{"formula": "BeSe (beryllium selenide)", "sg": "P6_3/mmc", "xc": "GGA-PBEsol", "calculated band gap [eV]": 0.43, "observed": "BeSe (F-43m): band gap = 4.0 eV"}
{"formula": "Ta2Nb4CN2", "sg": "C2", "xc": "SCAN", "calculated band gap [eV]": 0.00}
{"formula": "Ti2GeO6", "sg": "C222", "xc": "CHGNet 0.3.0 (machine-learned potential)", "volume [Å³/atom]": 19.3}
{"formula": "SnPtS4", "sg": "P3m1", "case": "(0001) in-plane biaxial strain of +1.6%", "xc": "PBE+D3(BJ)", "strain normal to the (0001) plane [%]": -1.759}
{"formula": "Sn2GeGa5", "sg": "P3m1", "xc": "optB88-vdW", "remark": "doubtful: it includes the strain energy of another functional's geometry", "energy of formation [eV/atom]": 0.12}
{"formula": "black arsenic", "case": "pressure: 2 GPa", "xc": "vdW-DF-C09", "calculated band gap [eV]": 0.00, "observed": "As (Cmce) at ambient pressure: band gap = 0.29 eV (quoted from a scanning tunnelling study)"}
{"formula": "CsCl-type HfIr", "xc": "SevenNet-0 (machine-learned potential)", "remark": "doubtful: the cell is unstable against strain in DFT", "elastic constant C11 [GPa]": 188.1, "elastic constant C12 [GPa]": 220.8, "elastic constant C44 [GPa]": 29.21}
{"formula": "ordered W0.25Mo0.75N", "sg": "P-6m2", "case": "uniaxial strain ε = +2% along [1-100]", "xc": "SevenNet-0 (machine-learned potential)", "volume [Å³/atom]": 10.3}
{"formula": "theta-Al2Cu", "sg": "I4/mcm", "case": "pressure: 6 GPa", "xc": "GGA-PBEsol", "change in volume [%]": -4.845}
{"formula": "Hf3V2N5", "sg": "R-3m", "xc": "MACE-MPA-0 (machine-learned potential)", "energy of formation [eV/atom]": -1.48}
{"formula": "GdZn2", "sg": "P6/mmm", "case": "pressure: 3 GPa", "xc": "GGA-PBEsol", "net moment [μB/atom]": 2.47}
{"formula": "Sn3GeO8", "sg": "Cmmm", "xc": "PET-OMAD-S (machine-learned potential)", "volume [Å³/atom]": 11.5}
{"formula": "ordered Sn0.5Ge0.5", "sg": "Imm2", "case": "uniaxial strain ε = +2% along [010]", "xc": "r²SCAN", "longest distance from Ge to its first shell of neighbours [Å]": 2.673, "mean transverse strain [%]": -0.469}
{"formula": "HgZrN2", "sg": "R-3m", "xc": "HSE06@PBE", "calculated band gap [eV]": 1.09}
{"formula": "LiCdF3", "sg": "Pm-3m", "xc": "GGA-PBE", "remark": "doubtful", "hole mass (harmonic mean over directions) [m_e]": 2.398}
{"formula": "YLu2AlN4", "sg": "R3m", "xc": "r²SCAN", "density [g/cm³]": 8.753, "mean distance to the nearest neighbour [Å]": 2.290, "lattice constant a [Å]": 3.282, "lattice constant c [Å]": 31.84, "mean distance from the Lu site to its 6 nearest neighbours [Å]": 2.342}